DFT results

An In dopant on a Mg site in MgAg₂TeSe₄ in Imma, No. 74 (1/4 substitution) was studied in PBEsol, where its D(E) averaged from about 0.4 eV below to about 0.4 eV above EF equals 0.244 states/eV per atom. The (100) facet of Ti₄Nb₄Zn in I4/mmm, No. 139 (film 18.7 angstroms in thickness) was studied in LDA (remark: doubtful: it includes the strain energy of another functional's geometry), where its surface energy γ equals 2.57 J m-2. YMn₂B₂ in I4/mmm, No. 139 was studied in HSE06, where its D(E) averaged from about 0.2 eV below to about 0.2 eV above EF equals 0.341 states/eV per atom, its degree of spin polarisation around EF equals -10.10 % and its max. atomic spin moment ms equals 2.710 μ_B. FeCuSb₂Te₂ in Pmc2₁, No. 26 was studied in HISS (remark: not the ground state), where its net magnetic moment μ equals 0.50 μ_B/atom. ZrFeNi4 in F-43m was studied in LDA, where its net magnetic moment μ equals 0.62 μ_B/atom. The (112̄0) facet of Ba₂SH₂ in P3̄m1, No. 164 (film 8.9 angstroms in thickness) was studied in LDA (remark: doubtful: it includes the strain energy of another functional's geometry), where its surface energy γ equals 0.59 J m-2. The (10-10) surface of TiPd2In in P63/mmc (11.4 Å film) was studied in r²SCAN+SOC, where its E_vac − EF equals 4.47 eV. A neutral C interstitial in RbCrC₂O₆ in R3̄, No. 148 (supercell of 40 atoms) was studied in GW (G0W0@r²SCAN), where its theoretical largest spacing between adjacent energy levels near the Fermi level equals 4.626 eV and its theoretical occupied-unoccupied gap equals 4.626 eV. Within mTASK, a Hg dopant on a Ga site (site 2 of 3) in GaAlO₃ in Cm, No. 8 (1/9 substitution) is found to have a theoretical largest spacing between adjacent energy levels near the Fermi level of 3.170 eV and a theoretical occupied-unoccupied gap of 0.757 eV. Experiment gives GaAlO3 (alloy, R-3c) a band gap of 6.45 eV (film, XPS energy-loss onset). The (010) surface of Y6P5As in C2/m (6.0 Å film) was studied in r²SCAN+SOC (remark: doubtful: it includes the strain energy of another functional's geometry), where its surface energy γ equals 1.74 J m-2. A Pd dopant on an Au site in NiAu₃As₈ in R3̄, No. 148 (dopant: Pd, 8.33%) was studied in BEEF-vdW, where its D(E) averaged from about 0.4 eV below to about 0.4 eV above EF equals 0.410 states/eV per atom. Y₂PdAs₂ in P6₃mc, No. 186 was studied in r²SCAN+D3(BJ), where its D(E) averaged from about 0.2 eV below to about 0.2 eV above EF equals 0.164 states/eV per atom. An In dopant on a Mg site in SrCa₂MgAu₄ in R3̄m, No. 166 (1/4 substitution) was studied in r²SCAN+SOC, where its D(E) averaged from about 0.4 eV below to about 0.4 eV above EF equals 0.456 states/eV per atom. A Sn dopant on a Ga site in In₃Ga₂AlSb₆ in P4̄m2, No. 115 (1/4 substitution) was studied in HSE06 (remark: doubtful: it includes the strain energy of another functional's geometry), where its substitutional energy equals 1.06 eV. Within r²SCAN+rVV10, the (110) facet of Ti₃FeRh₂ in P4/mmm, No. 123 (film 6.2 angstroms in thickness) (remark: doubtful) is found to have a D(E) averaged from about 0.2 eV below to about 0.2 eV above EF of 0.816 states/eV per atom. The (100) facet of WCoPt₂ in I4/mmm, No. 139 (film 5.7 angstroms in thickness) was studied in r²SCAN, where its mean NN distance equals 2.654 angstrom, its film thickness t from the outermost nuclear positions equals 3.826 angstrom and its separation of the closest pair of atoms equals 2.639 angstrom.